Computed values

DFT (r2SCAN) run on W2AgCuAl8 (space group No. 149), neutral missing aluminum atom (V_{Al}) (next to 1 Ag, 8 Al, 1 Cu and 2 W), 36-atom simulation cell, with respect to the elemental phases finished: energy of formation = 1.91 eV
Stillinger-Weber (force field) run on Cd4HgS4Se (space group No. 44) finished: lowest optical-branch frequency at the BZ center (negative for an imaginary mode) = 54.21 cm-1
M08-HX run on RbCu2VS4 (space group No. 40) finished: calculated largest energy gap near the Fermi level = 4.765 eV, calculated HOMO-LUMO energy gap ΔE_HL = 4.765 eV; vs experimental value: band gap 1.45 eV (optical measurement)
hybrid DFT (HSE06) run on InGaAl2N4 (space group No. 121), neutral gallium antisite on the aluminum site (Ga_{Al}), 32-atom simulation cell, with respect to the elemental phases (remark: doubtful: it includes the strain energy of another functional's geometry) finished: energy of formation = 1.84 eV